| Formula | Symmetry | System | Theory | Remark | Result | measured |
|---|---|---|---|---|---|---|
| CoO$_{2}$ | - | 2D slab | LDA | - | magnetization M 0.29 μB/atom | - |
| cubic AgLi$_{2}$Sb | #225 | - | r2SCAN+D3(BJ) | - | calculated band gap E$_{g}$ 0.00 eV | - |
| monoclinic TaNbTiCN$_{2}$ | #6 | 1/1 SL | TPSS | doubtful: it includes the strain energy of another functional's geometry | enthalpy of formation -0.91 eV/atom | - |
| orthorhombic PdAuSn$_{4}$Bi$_{4}$ | #17 | 2/2 SL | PBEsol | - | enthalpy of formation -0.13 eV/atom | - |
| AlBiTi2 | No. 51 | - | PBE | - | length of lattice vector a 8.344 angstrom; lattice constant b 3.948 angstrom; c 4.650 angstrom; mass density 7.192 g/cm^3; average distance from each atom to its closest neighbor 2.877 angstrom; mean Bi–neighbor distance (12 nearest neighbors) 3.018 angstrom | - |
| rhombohedral ordered Sn$_{0.5}$Ge$_{0.5}$ | #166 | - | SCAN | - | density of electronic states g(E) within roughly 0.4 eV on either side of the Fermi level 0.175 states/eV per atom | - |
| monoclinic Hf$_{2}$S$_{2}$TeSe | #10 | 2/2 SL | r2SCAN+D3(BJ) | - | enthalpy of formation -1.56 eV/atom | - |
| WMoS4 | P-6m2 | - | SCAN | - | calculated band gap E$_{g}$ 0.93 eV | WMoS4 (alloy, P63/mmc): band gap 1.4 eV (photoluminescence at ambient conditions) |
| PbSb$_{2}$Te$_{4}$ | - | 2D slab, parallel-stacked bilayer, Te on top of Sb | rev-vdW-DF2 | - | VBM depth below vacuum 5.01 eV | - |
| B27 TiSi | - | - | r2SCAN | doubtful: the average over energy may be far from the value at the Fermi level itself, and can even change the other way | density of electronic states g(E) within roughly 0.4 eV on either side of the Fermi level 0.352 states/eV per atom | - |
| hexagonal Ta$_{2}$CN | #187 | 1/1 SL | BLYP | - | volume 11.6 Å^3/atom | - |
| MoSe$_{2}$ | - | 2D slab, 180°-twisted bilayer with Se in the hollow position | PBE+D3(BJ) | - | binding energy per unit area between the two layers 0.486 J/m2 | - |